crystal, symmetry, system, theory, remark, result, expt.
KHO, No. 14, "neutral vacancy on the O sublattice, 24 atoms per supercell", r²SCAN+D3(BJ), -, computed largest eigenvalue gap in the neighborhood of the Fermi level 4.715 eV; computed E_LUMO − E_HOMO 4.715 eV, -
Ga2Al2BAs5, No. 160, "Si atom occupying an Al lattice site (site 2 of 2), 1-in-8 replacement", HSE06, -, computed largest eigenvalue gap in the neighborhood of the Fermi level 0.902 eV; computed E_LUMO − E_HOMO 0.000 eV, -
scandium vanadate (ScVO4), No. 15, "Ti atom occupying a Sc lattice site, 1-in-4 replacement", PBEsol, -, computed largest eigenvalue gap in the neighborhood of the Fermi level 1.800 eV; computed E_LUMO − E_HOMO 0.000 eV, "undoped ScVO4 (I41/amd): optical gap 3.49 eV (77 K, lowest band of the luminescence excitation spectrum)"
In4Al2P5Sb, P1, -, r²SCAN0, -, computed largest eigenvalue gap in the neighborhood of the Fermi level 2.284 eV; computed E_LUMO − E_HOMO 2.284 eV, -
niobium vanadium oxide NbVO5, No. 129, -, PBEsol+U, -, computed largest eigenvalue gap in the neighborhood of the Fermi level 1.808 eV; computed E_LUMO − E_HOMO 1.808 eV, -
chalcopyrite silver gallium sulfide, -, "Se atom occupying an Ag lattice site, 1-in-8 replacement", HSE06, doubtful, computed largest eigenvalue gap in the neighborhood of the Fermi level 1.251 eV, undoped AgGaS2 (I-42d): band gap 2.73 eV
ZnIn2S2Se2, No. 1, "As atom occupying a S lattice site (site 2 of 2), 1-in-10 replacement", evGW@r²SCAN, -, computed largest eigenvalue gap in the neighborhood of the Fermi level 1.609 eV; computed E_LUMO − E_HOMO 1.609 eV, -
magnesium selenate (MgSeO4), No. 62, "Zn atom occupying a Mg lattice site, 1-in-8 replacement", HSE06, -, computed largest eigenvalue gap in the neighborhood of the Fermi level 5.559 eV; computed E_LUMO − E_HOMO 5.559 eV, -
Zn4STe3, No. 156, -, DD-r²SCANH, -, computed largest eigenvalue gap in the neighborhood of the Fermi level 1.512 eV; computed E_LUMO − E_HOMO 1.512 eV, -
Y2SiMoO8, C2, "neutral Mo interstitial, 24-atom cell", DD-RSH-CAM, "doubtful: the moment doesn't fit the electron count, so bands are partly filled on this k-mesh", computed largest eigenvalue gap in the neighborhood of the Fermi level 1.090 eV; computed E_LUMO − E_HOMO 0.000 eV; net μ_spin per cell 1 μB; maximum site-projected spin moment 1.539 μB, -
magnesium silver tin sulfide MgAg2SnS4, No. 111, "Pb atom occupying an Ag lattice site, 1-in-8 replacement", optB88-vdW, -, computed largest eigenvalue gap in the neighborhood of the Fermi level 0.453 eV; computed E_LUMO − E_HOMO 0.000 eV, -
SbSeCl, No. 166, -, HSE06+D3(BJ), -, computed largest eigenvalue gap in the neighborhood of the Fermi level 1.277 eV; computed E_LUMO − E_HOMO 1.277 eV, -
Ga3AlSe3S, P3m1, -, GW (G0W0@PBE), -, computed largest eigenvalue gap in the neighborhood of the Fermi level 1.893 eV; computed E_LUMO − E_HOMO 1.893 eV, -
cesium rubidium lithium arsenide CsRbLi4As2, No. 25, -, PBEsol, -, computed largest eigenvalue gap in the neighborhood of the Fermi level 0.655 eV; computed E_LUMO − E_HOMO 0.655 eV, -
Zr2Se3Te, No. 12, "neutral vacancy on the Te sublattice, 36 atoms per supercell", r²SCAN+D3(BJ), -, computed largest eigenvalue gap in the neighborhood of the Fermi level 0.591 eV; computed E_LUMO − E_HOMO 0.000 eV, -
Bi4Si3O12, I-43d, -, LDA, -, computed largest eigenvalue gap in the neighborhood of the Fermi level 3.957 eV; computed E_LUMO − E_HOMO 3.957 eV, "optical gap 4.35 eV (single crystal, transmission cut-off wavelength)"
Ge2N2O, No. 8, -, DD-r²SCANH, -, computed largest eigenvalue gap in the neighborhood of the Fermi level 5.609 eV; computed E_LUMO − E_HOMO 5.609 eV, -
Sr3Gd4O9, R3, "neutral Sr vacancy (site 1 of 3), 32-atom cell", HSE06, -, computed largest eigenvalue gap in the neighborhood of the Fermi level 3.197 eV; computed E_LUMO − E_HOMO 0.066 eV; net μ_spin per cell 54 μB; maximum site-projected spin moment 6.934 μB, -
magnesium gallium tin arsenide MgGa2SnAs4, No. 121, "Al atom occupying a Ga lattice site, 1-in-8 replacement", mBEEF, -, computed largest eigenvalue gap in the neighborhood of the Fermi level 0.876 eV; computed E_LUMO − E_HOMO 0.876 eV, -
In5GaN6, Cm, "neutral N vacancy (site 5 of 6), 36-atom cell", r2SCAN, -, computed largest eigenvalue gap in the neighborhood of the Fermi level 1.184 eV; computed E_LUMO − E_HOMO 0.000 eV, -
cesium chromium telluride CsCrTe2, No. 160, -, HISS, -, computed largest eigenvalue gap in the neighborhood of the Fermi level 0.962 eV; computed E_LUMO − E_HOMO 0.962 eV; maximum site-projected spin moment 3.611 μB, -
indium gallium antimonide InGa6Sb7, No. 1, -, r²SCANh, -, computed largest eigenvalue gap in the neighborhood of the Fermi level 0.794 eV; computed E_LUMO − E_HOMO 0.794 eV, -
GaBNP, -, "neutral Ga vacancy in a sheet, 32-atom cell", r2SCAN, -, computed largest eigenvalue gap in the neighborhood of the Fermi level 0.605 eV; computed E_LUMO − E_HOMO 0.000 eV, -
Ge3Si, No. 160, -, HSE06, -, computed largest eigenvalue gap in the neighborhood of the Fermi level 1.047 eV; computed E_LUMO − E_HOMO 1.047 eV, -
rubidium potassium thallium bromide Rb2KTlBr4, No. 10, "neutral vacancy on the Rb sublattice (site 2 of 2), 32 atoms per supercell", r²SCAN+rVV10, -, computed largest eigenvalue gap in the neighborhood of the Fermi level 3.960 eV; computed E_LUMO − E_HOMO 0.000 eV, -
tin platinum oxide SnPtO4, No. 109, -, GW (G0W0@r²SCAN), -, computed largest eigenvalue gap in the neighborhood of the Fermi level 2.484 eV; computed E_LUMO − E_HOMO 2.484 eV, -
PtN2O2, No. 166, "Au atom occupying a Pt lattice site, 1-in-7 replacement", HSE06, doubtful, computed largest eigenvalue gap in the neighborhood of the Fermi level 1.068 eV, -
Al2GaB3N6, P31m, -, mBJ, -, computed largest eigenvalue gap in the neighborhood of the Fermi level 5.301 eV; computed E_LUMO − E_HOMO 5.301 eV, -
strontium hafnium sulfide Sr2Hf3S8, No. 12, "Se atom occupying a S lattice site (site 2 of 3), 1-in-16 replacement", M05-2X, -, computed largest eigenvalue gap in the neighborhood of the Fermi level 4.943 eV; computed E_LUMO − E_HOMO 4.943 eV, -
Cu2CdGeTe4, I-42m, "Ca substituting for Cu, 1 in 8", r2SCAN, -, computed largest eigenvalue gap in the neighborhood of the Fermi level 0.506 eV; computed E_LUMO − E_HOMO 0.000 eV, -
SnGe3Se8, No. 5, -, HSE06, -, computed largest eigenvalue gap in the neighborhood of the Fermi level 2.544 eV; computed E_LUMO − E_HOMO 2.544 eV, -
barium orthovanadate (Ba3V2O8), No. 166, "Ca atom occupying a Ba lattice site (6-fold site), 16.7% Ca doping", PBEsol, -, computed largest eigenvalue gap in the neighborhood of the Fermi level 3.740 eV; computed E_LUMO − E_HOMO 3.740 eV, "undoped Ba3V2O8 (R-3m): band gap 3.8 eV (powder, diffuse reflectance)"